{"formula": "inverse spinel Co₂TiO₄", "sg": "Imma, no. 74", "xc": "r²SCAN+U+rVV10", "volume [Å^3/atom]": 11}
{"formula": "K₄PbO₄", "sg": "Cmcm, no. 63", "xc": "r2SCAN", "remark": "the crystal is unstable", "energy cost of O₂ loss [eV per molecule]": 2.36}
{"formula": "NaAlSiS₄", "sg": "I4̄, no. 82", "xc": "HSEsol", "heat of formation [eV per atom]": -1.1}
{"formula": "CaYCrO₄", "sg": "Cmc2₁, no. 36", "xc": "r²SCAN+U", "volume [Å^3/atom]": 12}
{"formula": "AlOF", "sg": "Pmn2₁, no. 31", "xc": "r²SCAN+D4", "volume [Å^3/atom]": 9}
{"formula": "BiMnNbO₆", "sg": "P312, no. 149", "xc": "r2SCAN", "volume [Å^3/atom]": 13}
{"formula": "Cs₄PtI₂", "sg": "Imma, no. 74", "xc": "PBE", "volume [Å^3/atom]": 67}
{"formula": "Rb₂SiBrF₅", "sg": "Pnma, no. 62", "xc": "r²SCAN+rVV10", "volume [Å^3/atom]": 19}
{"formula": "SrSm₂BeO₅", "sg": "Pna2₁, no. 33", "xc": "HSE06", "remark": "4f levels left out", "calculated smallest direct gap [eV]": 5.46}
{"formula": "BiOF", "sg": "Ccc2, no. 37", "xc": "HSE06", "volume [Å^3/atom]": 31, "experiment": "BiOF (P4/nmm): volume = 14.57 Å³/atom (diffraction)"}
{"formula": "Sr₂MnBi₂", "sg": "P6̄m2, no. 187", "xc": "r2SCAN", "maximum atomic magnetic moment μ_max [Bohr magnetons]": 4.33, "μ_0M_s [T]": 0.00, "abs(P(E_F)) [%]": 0.0, "lowest energy among non-FM spin configurations, referenced to FM [meV per magnetic atom]": -44}
{"formula": "Mg₂RhH₅", "sg": "I4mm, no. 107", "xc": "r2SCAN", "heat of formation [eV per atom]": -0.4}
{"formula": "Ag₃Au₂In₅Se₁₀", "sg": "Cm, no. 8", "xc": "r²SCAN+rVV10", "heat of formation [eV per atom]": -0.4}
{"formula": "Sc₂RhSi₂", "sg": "P4/mbm, no. 127", "xc": "r2SCAN", "heat of formation [eV per atom]": -1.0}
{"formula": "EuY₂S₄", "sg": "I4̄2d, no. 122", "xc": "r2SCAN", "remark": "the magnetic order is undecided", "total magnetic moment per atom [μ_B/atom]": 1.0}
{"formula": "VCl3", "sg": "P-1", "xc": "r²SCAN+U+rVV10", "heat of formation [eV per atom]": -1.5, "experiment": "VCl3 (R-3): formation enthalpy = -581 kJ/mol (298 K)"}
{"formula": "TlVF3", "sg": "P63/mmc", "xc": "r²SCAN+U", "heat of formation [eV per atom]": -2.5}
{"formula": "NiPt₃S₄", "sg": "P4₂/m, no. 84", "xc": "r2SCAN", "total magnetic moment per atom [μ_B/atom]": 0.0}
{"formula": "Mn₂BiSb", "sg": "P6̄m2, no. 187", "xc": "r2SCAN", "self-consistent r2SCAN energy-product limit [kJ/m³]": 190, "magnetization μ_0M (r2SCAN) [T]": 0.98}
{"formula": "Na2Se", "sg": "P4/nmm", "case": "no spin", "xc": "PBE", "calculated smallest direct gap [eV]": 1.61}
{"formula": "NaCrGe₂O₆ pyroxene", "xc": "r²SCAN+rVV10", "remark": "the magnetic order is undecided", "maximum atomic magnetic moment μ_max [Bohr magnetons]": 2.40, "μ_0M_s [T]": 0.31, "lowest energy among non-FM spin configurations, referenced to FM [meV per magnetic atom]": 0.0}
{"formula": "CoTeO4", "sg": "I41md", "xc": "r²SCAN+U+rVV10", "crystal density [g/cm³]": 6.28, "density of states at the Fermi level [per eV per atom]": 0.059}
{"formula": "YF3", "sg": "P63/mmc", "xc": "TASK", "calculated difference between the minimum direct gap and the fundamental gap with the TASK functional [eV]": 0.11}
{"formula": "LiMnCrO₄", "sg": "Imma, no. 74", "case": "element: Li", "xc": "r²SCAN+U", "energy above hull (E_hull) of the Li-free host framework [meV/atom]": 170}